DFT results

Measurements on Ga2O3 (R-3c) find a density of 6.44 g/cm³ (corundum, calculated from unit cell) and a = 4.979, c = 13.429 Å (α (corundum type), 297 K, X-ray diffraction). Calculations on α-Ga₂O₃ (#167) with PBE yield a D_calc of 6.173 g/cm3, a mean nearest-neighbour distance of 1.953 Å, a length of lattice vector a of 5.062 Å, a lattice constant c of 13.63 Å and an average distance from the Ga site to its 6 nearest neighbors of 2.030 Å.
Calculations on O6 Re1 W1 (#123) with PBE yield a D_calc of 6.972 g/cm3, a mean nearest-neighbour distance of 1.900 Å, a length of lattice vector a of 3.813 Å, a lattice constant c of 7.634 Å and an average distance from the Re site to its 5 nearest neighbors of 1.899 Å.
Calculations on Fe1 Mn1 (#123) with PBEsol (remark: doubtful: a missing or small moment may come from starting with too little spin, or none) yield a D_calc of 9.124 g/cm3, a mean nearest-neighbour distance of 2.425 Å, a length of lattice vector a of 2.425 Å, a lattice constant c of 3.429 Å and an average distance from the Mn site to its 12 nearest neighbors of 2.425 Å.
Calculations on Al5 Ti3 (#123) with PBE yield a D_calc of 3.606 g/cm3, a mean nearest-neighbour distance of 2.770 Å, a length of lattice vector a of 3.917 Å, a lattice constant c of 8.357 Å and an average distance from the Ti site to its 12 nearest neighbors of 2.830 Å.
With PBE, we obtain for SnSTe (F-43m) a D_calc of 5.184 g/cm3, a mean nearest-neighbour distance of 2.746 Å, a length of lattice vector a of 11.26 Å and an average distance from the Sn site to its 3 nearest neighbors of 2.617 Å.
With PBE, we obtain for Ag2 Al3 Cu3 (#187) a D_calc of 6.405 g/cm3, a mean nearest-neighbour distance of 2.527 Å, a length of lattice vector a of 4.313 Å, a lattice constant c of 7.841 Å and an average distance from the Ag site to its 11 nearest neighbors of 2.689 Å.
With PBEsol, we obtain for C1 N1 Nb2 (#65) (P4/mmm-type ordering) a D_calc of 8.188 g/cm3 and a mean nearest-neighbour distance of 2.202 Å.
In the lab, MgTiO3 (R-3) shows a density of 3.85 g/cm³. With PBE, we obtain for cubic perovskite MgTiO₃ a D_calc of 3.535 g/cm3, a mean nearest-neighbour distance of 2.077 Å, a length of lattice vector a of 3.836 Å and an average distance from the Mg site to its 12 nearest neighbors of 2.712 Å.
With PBEsol, we obtain for B2NSb (R3m) a D_calc of 5.513 g/cm3, a mean nearest-neighbour distance of 1.774 Å, a length of lattice vector a of 3.193 Å, a lattice constant c of 16.10 Å and an average distance from the Sb site to its 4 nearest neighbors of 2.184 Å.
Calculations on Al2 Ga1 N6 Y3 (#156) with PBEsol yield a D_calc of 4.622 g/cm3, a mean nearest-neighbour distance of 2.006 Å, a length of lattice vector a of 3.458 Å, a lattice constant c of 32.93 Å and an average distance from the Y site to its 4 nearest neighbors of 2.192 Å.
Calculations on Ba1 Ca3 O1 (#221) with PBEsol yield a D_calc of 3.103 g/cm3, a mean nearest-neighbour distance of 2.854 Å, a length of lattice vector a of 5.270 Å and an average distance from the Ba site to its 12 nearest neighbors of 3.727 Å.
With PBEsol, we obtain for Al6 S7 (#11) a D_calc of 2.771 g/cm3, a mean nearest-neighbour distance of 2.393 Å, a length of lattice vector a of 8.325 Å, a length of lattice vector b of 3.554 Å, a lattice constant c of 15.92 Å and a β angle of the conventional unit cell of 100.7 °.
With PBE+D3(BJ), we obtain for Mo1 S2 Se6 W3 (#156) a D_calc of 8.555 g/cm3, a mean nearest-neighbour distance of 2.491 Å, a length of lattice vector a of 3.245 Å, a lattice constant c of 25.22 Å and an average distance from the Mo site to its 6 nearest neighbors of 2.520 Å.
In the lab, Hf1 N1 (fcc, Fm-3m) shows a density of 13.84 g/cm³ (theoretical density). Calculations on Hf1 N1 (#194) with PBEsol yield a D_calc of 14.10 g/cm3, a mean nearest-neighbour distance of 2.248 Å, a length of lattice vector a of 3.120 Å, a lattice constant c of 5.379 Å and an average distance from the Hf site to its 6 nearest neighbors of 2.248 Å.
With PBEsol, we obtain for dolomite-type BaB₂SnO₆ a D_calc of 4.817 g/cm3, a mean nearest-neighbour distance of 1.581 Å, a length of lattice vector a of 5.031 Å, a lattice constant c of 17.63 Å and an average distance from the Sn site to its 6 nearest neighbors of 2.055 Å.
As measured, TaRu2Al (Fm-3m) has a = 6.13 Å (powder X-ray diffraction). With PBE, we obtain for Heusler TaRu₂Al a D_calc of 11.51 g/cm3, a mean nearest-neighbour distance of 2.678 Å, a length of lattice vector a of 6.185 Å and an average distance from the Ta site to its 8 nearest neighbors of 2.678 Å.
Calculations on Ca3Ti2SnO9 (P4/mmm) with PBEsol yield a D_calc of 4.447 g/cm3, a mean nearest-neighbour distance of 2.085 Å, a length of lattice vector a of 3.910 Å, a lattice constant c of 11.69 Å and an average distance from the Ca site to its 12 nearest neighbors of 2.763 Å.
Calculations on PbAl2ZrO6 (R32) with PBE yield a D_calc of 6.891 g/cm3, a mean nearest-neighbour distance of 1.992 Å, a length of lattice vector a of 5.349 Å, a lattice constant c of 13.08 Å and an average distance from the Pb site to its 12 nearest neighbors of 2.707 Å.
Calculations on CdHgZnTe3 (Cc) with PBE yield a D_calc of 6.237 g/cm3, a mean nearest-neighbour distance of 2.737 Å, a length of lattice vector a of 7.929 Å, a length of lattice vector b of 13.70 Å, a lattice constant c of 7.931 Å and a β angle of the conventional unit cell of 109.8 °.
In experiments on CaMoO3 (perovskite type, Pnma), the density is 5.171 g/cm³ (X-ray cell volume). With PBEsol, we obtain for cubic perovskite CaMoO3 (Pm-3m) a D_calc of 5.114 g/cm3, a mean nearest-neighbour distance of 2.117 Å, a length of lattice vector a of 3.909 Å and an average distance from the Ca site to its 12 nearest neighbors of 2.764 Å.
As measured, unstrained W (bcc, Im-3m) has a density of 19.3 g/cm³ (wire). Calculations on W (-1% isotropic strain within the (001) plane) with PBEsol yield a D_calc of 19.63 g/cm3, a mean nearest-neighbour distance of 2.724 Å, a minimum first-shell distance around W of 2.724 Å, a maximum distance from W to its first-shell neighbors of 2.724 Å and a lattice strain Δd/d_0 of the (001) planes of 0.897 %.
Calculations on Tl3NbSe4 (I-43m) with PBE yield a D_calc of 6.532 g/cm3, a mean nearest-neighbour distance of 2.743 Å, a length of lattice vector a of 8.040 Å and an average distance from the Nb site to its 4 nearest neighbors of 2.418 Å.
Calculations on Fe2 H2 Sn1 Ti1 (#38) with PBE yield a D_calc of 7.098 g/cm3, a mean nearest-neighbour distance of 1.895 Å, a length of lattice vector a of 4.464 Å, a length of lattice vector b of 3.085 Å, a lattice constant c of 9.524 Å and an average distance from the Sn site to its 2 nearest neighbors of 2.232 Å.
Calculations on K1 Li1 Nb2 O6 (#146) with PBEsol yield a D_calc of 4.405 g/cm3, a mean nearest-neighbour distance of 1.979 Å, a length of lattice vector a of 5.539 Å, a lattice constant c of 13.95 Å and an average distance from the K site to its 6 nearest neighbors of 2.682 Å.